First-principles data

r2SCAN meta-GGA predicts that MnPt6Sb in P4/mmm has a largest local spin moment inside an integration sphere of 4.20 Bohr magnetons.
r2SCAN+U predicts that MgCoCr4O8 in I-4m2 has a largest local spin moment inside an integration sphere of 2.49 Bohr magnetons.
r2SCAN meta-GGA gives Co₄ZrP₂ in P4₂/mnm a largest local spin moment inside an integration sphere of 1.18 Bohr magnetons, a mean spin splitting ⟨ΔEs⟩ of the filled bands (topmost 1 eV) of 0.026 eV, an average spin splitting in the lowest 1 eV of unoccupied states of 0.027 eV, a maximal spin polarization P of the charge current of 0.0 % and an energy difference E_non-AM − EAM between the most stable non-altermagnetic and altermagnetic orders of 0.8 meV per magnetic atom.
r2SCAN+rVV10 predicts that TcNaCsO₄ in I4̄ has a largest local spin moment inside an integration sphere of 0.40 Bohr magnetons.
r2SCAN+U predicts that CoSb2O6 in P-31m has a largest local spin moment inside an integration sphere of 2.69 Bohr magnetons. When CoSb2O6 (P42/mnm) is measured, the ordered moment is 3.3 μB (for Co, give or take 0.2, extrapolated to 0 K, by neutron diffraction).
r2SCAN+U+rVV10 predicts that MoBr2Cl2 in C2/m has a largest local spin moment inside an integration sphere of 1.44 Bohr magnetons.
r2SCAN+rVV10 predicts that VSiTe in P4/nmm has a largest local spin moment inside an integration sphere of 0.97 Bohr magnetons.
r2SCAN meta-GGA predicts that ReGd₃O₈ in P2₁/c has a largest local spin moment inside an integration sphere of 6.87 Bohr magnetons and an energy difference E_non-AM − EAM between the most stable non-altermagnetic and altermagnetic orders of -0.5 meV per magnetic atom.